First-principles data

- niobium tin antimonide Nb6SnSb in Pm-3: r2SCAN net magnetization 0.00 μ_B/atom
- PbB2O3F2 in P31m: r2SCAN optical permittivity ε_opt 3.24, lowest zone-center optical phonon frequency 101 cm⁻¹, highest Γ-point phonon frequency including LO–TO splitting 1143 cm⁻¹, average frequency of the IR-active modes 118 cm⁻¹
- tantalum boride Ta2B in I4/m: r2SCAN average volume per atom 13.6 Å3/atom [experimental value: Ta2B (I4/mcm): volume 13.56 Å³/atom (diffraction)]
- TiTa6W intermetallic in R3m: PBEsol ω_ln 14.1 meV, London magnetic penetration depth of the defect-free crystal 48 nm, coherence length ξ of the defect-free superconductor 35 nm, relative spread of the superconducting gap Δ_k across the Fermi surface 24 %, electron–phonon coupling constant times mean square phonon energy 236 meV²
- TiCu2Zn intermetallic in Fm-3m: r2SCAN+rVV10 ρ 7.73 g/cm^3, formation energy with respect to competing phases -25 meV per atom, E_coh per atom 3.91 eV per atom, total density of states (TDOS) at E_F 0.38 per eV per atom
- mercury zinc oxide HgZn3O4 in C2: HSE06 calculated energy band gap 2.17 eV
- indium gallium sulfide InGaS2 in R3m: r2SCAN+rVV10 ΔH_f -0.70 eV per atom
- LiNbO3-type ZnSnO3 in R3c: a calculation of effective masses (r2SCAN on HSE06's structure, without spin-orbit coupling) average hole effective mass 3.38 m0, electron effective mass for density of states calculations 0.23 m0, effective electron mass m_n* in the direction of lowest mass 0.23 m0, effective electron mass m_n* in the direction of largest mass 0.23 m0, interband spacing to the next-higher band at the electron band edge 4.55 eV, hole density-of-states effective mass 7.35 m0
- MoSeS in P-3m1: r2SCAN+rVV10 ΔH_f -0.86 eV per atom
- K4H2Cl in R-3m: r2SCAN+rVV10, for the best-conducting or the mean polarisation photon energy at which the interband ε_2 reaches 1 for the best-conducting or the mean polarization 4.54 eV, lowest plasmon energy (best-conducting or mean polarization) 1.38 eV
- hafnium osmium boride HfOs3B in Pm-3m: r2SCAN attenuation length at a wavelength of 30.4 nm from time-dependent DFT 10.7 nm, attenuation length at a wavelength of 58.4 nm from time-dependent DFT 4.9 nm, reflectivity at 30.4 nm (TDDFT) 2.33 %, reflectivity at 58.4 nm (TDDFT) 39.7 %
- Mg3B2C4N4 in C2/m: r2SCAN+rVV10 ρ 2.18 g/cm^3, formation energy with respect to competing phases 715 meV per atom, E_coh per atom 5.32 eV per atom
- Tc2CH in P6_3/mmc: r2SCAN net magnetization 0.00 μ_B/atom
- LaAsTe in Pnma: r2SCAN ΔH_f -1.50 eV per atom
- ruthenium rhodium hydride RuRh2H8 in P4/mmm: isotropic Eliashberg theory in r2SCAN r2SCAN superconducting transition temperature from isotropic Eliashberg theory 0.0 K
- CaMgAsH in P3m1: DD-r2SCANH with spin-orbit coupling excess of the smallest direct bandgap over the fundamental bandgap at the DD-r2SCANH level 0.88 eV